Calculations on Hg2Cd2SeSTe2 (Pmm2) (+0.5% biaxial strain in the (001) plane) with LDA yield a longest distance from Hg to its first shell of neighbours of 2.773 Å and a strain normal to the (001) plane of -0.741 %.
With PBEsol, we obtain for ordered Ge0.5Si0.5O2 (P6_3mc) a volume of 18.9 Å³/atom.
Calculations on MnTl2NaO3 (P4_2/mnm) with PBE+U yield a volume of 18.8 Å³/atom.
Calculations on a 2D sheet of GeBi2Se2Te2 (uniaxially strained in-plane by +2%, normal to a shortest lattice vector, remaining dimensions unchanged) with r2SCAN (remark: doubtful) yield a work function of 4.63 eV.
Calculations on GaInSeTe (P3m1) (shear strain of +0.75% between the [0001] and [11-20] directions) with PBE+D3(BJ) yield a mean distance to the nearest neighbour of 2.642 Å, a shortest distance from Te to its first shell of neighbours of 2.676 Å and a longest distance from Te to its first shell of neighbours of 2.805 Å.
With LDA, we obtain for ordered Cd0.25Zn0.75O (C2/m) a mean distance from the Cd site to its 6 nearest neighbours of 2.266 Å.
With PBE+D3(BJ), we obtain for HfZrSnTe6 (P3m1) a density of states within about 0.2 eV of the Fermi level of 0.348 states/eV per atom.
Calculations on 3R graphite (carbon) (input structure in space group C2/m) with GFN1-xTB (tight binding) yield a shear modulus (Hill average) of 110.1 GPa, a Young's modulus (Hill average) of 274.4 GPa, an energy relative to the P63/mmc structure of -0.01 meV/atom and a Poisson's ratio (Hill average) of 0.246. In experiments on C (Fd-3m), the Poisson's ratio is 0.069 (isotropic average of measured elastic constants). In experiments on C (diamond, Fd-3m), the shear modulus is 536 GPa (Voigt average of single-crystal constants) and the Young's modulus is 1000 GPa.
With r2SCAN, we obtain for NiIrRu2Si8 (P2/m) (biaxially strained by -1% in the (001) plane) a longest distance from Si to its first shell of neighbours of 3.008 Å and a strain normal to the (001) plane of 1.686 %.
With PBE, we obtain for Rh2LaAs2 (P4/nmm) (biaxially strained by +1.5% in the (001) plane) a density of states within about 0.2 eV of the Fermi level of 0.771 states/eV per atom, an energy relative to the unstrained cell of 4.126 meV/atom and a mean in-plane stress, positive in tension of 2.108 GPa.
With PBE+D3(BJ), we obtain for ZrS2 (zirconium disulfide) (P-3m1) ((0001)-plane biaxial strain: -2.25%, cell clamped out of plane) (remark: without LO-TO splitting) a highest zone-center phonon of 342 cm-1. In experiments on unstrained ZrS2 (1T trigonal (phase I), P-3m1), the highest zone-centre phonon is 332.7 cm⁻¹ (powder, Raman scattering).
With LDA, we obtain for K2Se (potassium selenide) (P6_3/mmc) (at the lattice parameters of K2S) a mean distance to the nearest neighbour of 3.103 Å and a mean distance from the Se site to its 3 nearest neighbours of 2.959 Å.
Calculations on NbTiC2 (P4/mmm) with WC yield a density of states within about 0.2 eV of the Fermi level of 0.317 states/eV per atom and a mean Fermi velocity of 6.272 10⁵ m/s.
Calculations on GaAlO3 (R-3) (+2.4% biaxial strain in the (10-10) plane, other dimensions held) with PBE yield a mean in-plane stress, positive in tension of 10.77 GPa.
Calculations on In3Al3Sc2O12 (R3) with PBEsol yield a lattice constant a of 5.199 Å, a lattice constant c of 27.44 Å, a density of 5.484 g/cm³ and a mean distance to the nearest neighbour of 1.956 Å.
With MACE-MPA-0 (machine-learned potential), we obtain for Nb3HfO8 (Pmmm) a volume of 12.4 Å³/atom.
Calculations on TaTiSi4 (Amm2) with PET-OMat-S (machine-learned potential) yield a volume of 14.7 Å³/atom.
Calculations on ZnGeO3 (zinc metagermanate) (R32) with MACE-MPA-0 (machine-learned potential) yield a volume of 10.2 Å³/atom.
With r2SCAN, we obtain for NiAs-type cobalt arsenide a formation energy of -0.20 eV/atom. When CoAs (CoP type, Pnma) is measured, the formation enthalpy is -13.6 kcal/mol (298 K).
Calculations on geikielite (magnesium titanate) with PBE yield a calculated smallest direct gap of 3.555 eV. In experiments on it, the band gap is 3.7 eV (298 K).
Calculations on Ni2PdPtGe4 (Pm) with LDA yield a formation energy of -0.42 eV/atom.
Calculations on rhombohedral BaTiO3 (R3m) (+0.8% biaxial strain in the (0001) plane) with PBE yield a strain normal to the (0001) plane of -0.189 %.
Calculations on CdCuNaTe2 (P-4m2) with PBEsol yield a lowest optical phonon at the zone centre (negative if imaginary) of 38.65 cm⁻¹.
Calculations on Ir2CoHfSi4 (Pm) (biaxially strained by -3% in the (001) plane) with PBEsol yield a lattice constant a of 5.326 Å, a lattice constant b of 3.562 Å, a lattice constant c of 5.950 Å, a density of 11.02 g/cm³, a mean distance to the nearest neighbour of 2.333 Å and a shortest distance from Co to its first shell of neighbours of 2.171 Å.